[HSE06@PBE] B6N5P (space group #8), +1% biaxial strain in the (010) plane: calculated energy band gap = 2.22 eV
[Buckingham (force field)] TiO2 (space group #154): total energy with respect to the P6422 structure = 0.00 meV per atom
[PBE] PtCoSi2 (space group #4), +2.25% biaxial strain in the (010) plane: density of states within about 0.2 eV of the Fermi energy = 0.379 states/eV per atom, energy relative to the unstrained structure = 4.899 meV per atom, average in-plane stress (tensile positive) = 2.278 GPa
[PBEsol] L12 Ni3Pt (remark: doubtful): density of states within about 0.2 eV of the Fermi energy = 1.683 states/eV per atom, ⟨v_F⟩ = 2.320 10⁵ m/s
[PBE] Mn3AlC (space group Pm-3m), at 10 GPa: cell volume per atom = 10.5 Å^3/atom
[HSE06@PBE] LuLaO3 (space group #156), -1.6% uniaxial strain along [0001]: calculated energy band gap = 5.98 eV; vs experiment: LuLaO3 (Pnma): optical gap = 5.6 eV (at an unstated temperature, on a single crystal)
[PBE] TiZrHfN3 (space group #156), +1% uniaxial strain along [0001], other dimensions held: calculated energy band gap = 0.00 eV
[PBEsol] beta-pyrochlore W2CsO6 (remark: doubtful): density of states within about 0.4 eV of the Fermi energy = 0.503 states/eV per atom